DFT results

| formula | symmetry | expt. | theory | V/N [A^3/atom] |
|---|---|---|---|---|
| hexagonal NaBeAs | P6_3/mmc | volume 18.85 Å³/atom (diffraction) | PET-OMat-S (machine-learned potential) | 19.2 |
| cubic Sc4Al3Cu | Im-3m | - | DFT (PBE) | 19.1 |
| rhombohedral ordered Bi2Te0.5Se2.5 | R3m | - | PET-MAD-S 1.6+D3(BJ) (machine-learned potential) | 29.7 |
| GeSiO4 | P21/c | - | rigid-ion Morse (force field) | 8.9 |
| orthorhombic YVAs4 | Pmn2_1 | - | PET-OMat-S (machine-learned potential) | 18.9 |
| hexagonal Nb3VN4 | P-6m2 | - | MACE-MPA-0 (machine-learned potential) | 10.4 |
| rhombohedral AuAg6 | R-3 | - | EAM (force field) | 17.0 |
| rhombohedral ordered Cd0.5Zn0.5S | R3m | - | r2SCAN meta-GGA | 22.4 |
| trigonal ordered Mg0.5Zn0.5O | P3m1 | - | r2SCAN+rVV10 | 11.7 |
| cubic AgIr3 | Pm-3m | - | DFT (PBEsol) | 14.6 |
| orthorhombic Mg5Zn2Se7 | Immm | - | PET-OMat-S (machine-learned potential) | 20.5 |
| tetragonal FeS | P4/nmm | volume 16.98 Å³/atom (diffraction) | PBE+D3(BJ) | 15.4 |